Simulation summary

ZnIn3AsSe4 (space group P1, triclinic)
functional: DFT-HSE06
computed band gap: 1.67 eV

La2H4Se (space group R-3m, rhombohedral)
functional: DD-RSH-CAM with spin-orbit coupling
computed band gap: 3.07 eV

ordered CuGaTe1.5S0.5 (space group C2, monoclinic)
functional: DD-r2SCANH with spin-orbit coupling
computed band gap: 1.27 eV

A15 Zr3Sn
functional: DFT-r2SCAN
computed band gap: 0.00 eV
experiment: band gap 0 eV (A15, a metal, no gap)

NaSbSe2 (space group R-3m)
functional: DFT-HSE06
computed band gap: 1.15 eV
experiment: NaSbSe2 (Fm-3m): band gap 1.3 eV (298 K, approximate)

Ag2AuBr6 (space group P2_1/c, monoclinic)
functional: DFT-r2SCAN
computed band gap: 0.00 eV

BaIn (space group R-3m, rhombohedral)
functional: r2SCAN+rVV10
computed band gap: 0.00 eV

Y6CoBi2 (space group Imm2)
functional: DFT-r2SCAN
computed band gap: 0.00 eV

Rb2CdSiSe4 (space group I-42m, tetragonal)
functional: DFT-HSE06
computed band gap: 3.43 eV

NaAg7Au8F32 (space group I422, tetragonal)
functional: PBE0
computed band gap: 4.25 eV

LiGdP4O12 (space group C2/c, monoclinic)
functional: DFT-r2SCAN
computed band gap: 5.32 eV

Ca5AlTi3TaSi5O25 (space group P-1, triclinic)
functional: DFT-HSE06
computed band gap: 4.69 eV

FeTe (space group Cmme, orthorhombic)
functional: DFT-HSE06
computed band gap: 1.11 eV

Pb6Se5 (space group C2/m, monoclinic)
functional: HSE06 with spin-orbit coupling
computed band gap: 0.00 eV

double perovskite Ba2ScTaO6 (space group Fm-3m)
functional: DFT-HSE06
computed band gap: 4.70 eV
experiment: band gap 4.66 eV (powder, diffuse reflectance)

Cu2MoO4 (space group Fddd, orthorhombic)
functional: r2SCANh
computed band gap: 2.34 eV

Nb4VO12 (space group P1, triclinic)
functional: r2SCAN+U
computed band gap: 1.58 eV

Sr3Al2O6 (space group R-3m, rhombohedral)
functional: G0W0 with spin-orbit coupling
computed band gap: 5.99 eV
experiment: Sr3Al2O6 (Pa-3): band gap 6.3 eV

TeSe2O6 (space group P2_1/c, monoclinic)
functional: DFT-HSE06
computed band gap: 2.75 eV

MoMnB2 (space group Pmmn), no spin
functional: DFT-r2SCAN
computed band gap: 0.00 eV

BaBi2O4 (space group C2/c)
functional: DFT-HSE06
computed band gap: 3.94 eV

CdZn2S3 (space group Cmc2_1, orthorhombic)
functional: DD-RSH-CAM with spin-orbit coupling
computed band gap: 3.59 eV

VO(SO4) (space group P4/nmm, tetragonal)
functional: DFT-HSE06
computed band gap: 3.66 eV

ordered CuAlSe0.5S1.5 (space group C2, monoclinic)
functional: DFT-HSE06
computed band gap: 2.86 eV

Li2HgSnSe4 (space group I-42m, tetragonal)
functional: r2SCAN+rVV10
computed band gap: 1.26 eV
experiment: Li2HgSnSe4 (Pmn21): band gap 1.93 eV (single crystal)

Sr16Ge15NbO48 (space group Fm-3m, cubic)
functional: r2SCANh
computed band gap: 0.00 eV

Y3ZnGa2 (space group Cmcm, orthorhombic)
functional: DFT-r2SCAN
computed band gap: 0.00 eV

BiScO4 (space group I4_1md, tetragonal)
functional: DFT-r2SCAN
computed band gap: 0.42 eV

Ga4Ge2O8(OH)F3 (space group Pc, monoclinic)
functional: DFT-HSE06
computed band gap: 5.00 eV

Rb5V3O10 (space group P4_12_12, tetragonal)
functional: r2SCAN+U
computed band gap: 3.46 eV

Ca8In15AsO32 (space group R-3m, rhombohedral), no spin
functional: r2SCANh
computed band gap: 2.06 eV

Ag2CdGeTe2S2 (space group C2)
functional: DFT-HSE06
computed band gap: 1.06 eV